CrTaO4 [P2/m], temperature: 300 | HSE06 | 4-phonon scattering normalised by total scattering for heat-transporting modes at 300 K (phonon Boltzmann equation, HSE06 hybrid DFT) 6.0 % | HSE06 BTE mean free path Λ$_{50}$ at 50% thermal conductivity accumulation at 300 K 36.9 nm
cubic CdTe$_{2}$ [#205] | r²SCAN+rVV10 | volume per atom 30.8 Å³/atom
rhombohedral SnP [#160] | r2SCAN | volume per atom 27.7 Å³/atom
triclinic NiGe$_{2}$SiO$_{7}$ [#1] | r²SCAN+U | calculated minimum vertical gap between the valence and conduction bands 3.80 eV | calculated E$_{g}$^SOC 3.79 eV
tetragonal BeSiB$_{2}$P$_{4}$ [#82] | G₀W₀@r²SCAN | calculated smallest direct gap from G0W0 with spin-orbit coupling 1.93 eV | smallest vertical gap minus band gap by single-shot GW including spin-orbit effects 0.01 eV
monoclinic Hg$_{2}$WO$_{4}$ [#15], (13$\bar{1}$)-oriented surface | r2SCAN | surface energy σ 0.34 J/m²
hexagonal PaB$_{12}$ [#194], (11$\bar{2}$4)-oriented surface | r2SCAN | E$_{vac}$ − E$_{F}$ 4.74 eV
rhombohedral Y$_{3}$PN$_{4}$ [#160] | HSE06 | HSE06 hole complexity factor 3.2 | hole mass m$_{h}$ along the lowest-mass direction with the HSE06 hybrid functional 1.48 m_e | HSE06-calculated hole mass m$_{h}$ along the highest-mass direction 4.99 m_e | min[E$_{VB1}$(k) − E$_{VB2}$(k)] for the top two valence bands near the VBM (HSE06) 2.08 eV | assured N$_{v}$*K* for holes (HSE06) 3.2 | assured hole DOS mass m$_{dh}$ calculated with the HSE06 hybrid functional 6.08 m_e
monoclinic Pd$_{3}$SnO$_{8}$ [#14] | strained cells' stresses (r²SCAN) | P-wave modulus M as provided to AMSET 324 GPa
orthorhombic Y$_{2}$ZrO$_{5}$ [#63] | r2SCAN | volume per atom 15.7 Å³/atom
monoclinic Mg$_{5}$Al$_{6}$O$_{14}$ [#12] | r2SCAN | magnetization M 0.00 μB per atom
hexagonal Ti$_{4}$GaC$_{3}$ [#194] | r2SCAN | volume per atom 11.9 Å³/atom
orthorhombic Sc$_{2}$SiSe [#63] | r2SCAN | theoretical density 4.26 g/cc | energy relative to the most stable decomposition products 4 meV per atom | cohesive energy of the solid 5.18 eV/atom | DOS(E$_{F}$) 0.45 per eV per atom
InGaS2 [Pnma], temperature: 300 | r²SCAN+rVV10 | phonon thermal conductivity along the c axis at 300 K from r2SCAN Boltzmann transport calculations 4.96 W/mK
cubic La$_{4}$Si$_{3}$ [#220] | r2SCAN | ΔH$_{f}$ -0.76 eV/atom
perovskite BaZrS3 [Pnma] | r²SCAN+rVV10 | shear modulus 36 GPa | modulus of elasticity 95 GPa [measured: Young's modulus = 84.2 GPa (single crystal, nanoindentation)]
tetragonal CuSiBO$_{4}$ [#82], temperature: 300 | r²SCAN+U | largest eigenvalue of κ$_{lat}$ (r2SCAN+U, phonon BTE, T = 300 K) 8.56 W/mK | r2SCAN+U BTE mean phonon thermal conductivity at 300 K neglecting phonon-isotope scattering 8.59 W/mK | 4-phonon to total scattering rate ratio τ$_{4ph}$⁻¹/τ$_{tot}$⁻¹ for heat-carrying modes (phonon BTE, r2SCAN+U, 300 K) 9.1 % | mean free path at which the normalized cumulative κ$_{ph}$ reaches 0.5 at 300 K in r²SCAN+U BTE calculations 41.9 nm | κ$_{ph}$,a (300 K, r2SCAN+U BTE) 8.56 W/mK | lattice thermal conductivity along the b axis at 300 K (BTE, r2SCAN+U) 8.56 W/mK
Zr3TaN4 [R-3m] | r2SCAN | volume per atom 11.7 Å³/atom
corundum-type Rh$_{2}$O$_{3}$, temperature: 300, grain: 20 | r2SCAN | phonon thermal conductivity along the c axis at 300 K from r2SCAN Boltzmann transport calculations 67.17 W/mK
Rh6Sn5Bi [P-6] | r2SCAN | bulk elastic modulus 140 GPa
monoclinic RbNiO$_{2}$ [#12] | r²SCAN+U | volume per atom 19.4 Å³/atom
Zr3Os2AuSb3 [Imm2], (101) surface | PBEsol (remark: may be polar) | surface energy σ 1.59 J/m²
orthorhombic Pt$_{4}$ZnSi$_{3}$ [#31] | PBEsol | ΔH$_{f}$ -0.71 eV/atom
tetragonal BaGe$_{2}$As$_{2}$ [#105], temperature: 300 | r2SCAN | maximum directional lattice thermal conductivity at 300 K from the Boltzmann transport equation with r2SCAN 1.57 W/mK | lattice contribution to the thermal conductivity at 300 K (directional average, single isotope per element, r2SCAN + BTE) 1.57 W/mK | 4-phonon to total scattering rate ratio for heat-carrying modes (phonon BTE, r2SCAN, 300 K) 8.0 % | phonon mean free path at which the normalized cumulative κ$_{L}$ reaches 0.5 (BTE with r2SCAN, T = 300 K) 50.7 nm | lattice thermal conductivity along the a axis at 300 K from the Boltzmann transport equation with r2SCAN 1.57 W/mK | b-axis lattice thermal conductivity at 300 K from the Boltzmann transport equation with r2SCAN 1.57 W/mK